DFT results

Compound  Symmetry  Case  Functional  Computed energy band gap [eV]  experiment
InGaN2  No. 160  -  PBEsol+D3  0.3  In0.5Ga0.5N (alloy, wurtzite, P63mc): band gap = 1.75 eV (film, 295 K, optical absorption)
(010)-oriented NaNO2 surface  No. 44  10.8 Å film  HSE06@PBE  3.9  bulk NaNO2 (Imm2): optical gap = 3.14 eV (293.15 K, optical absorption edge)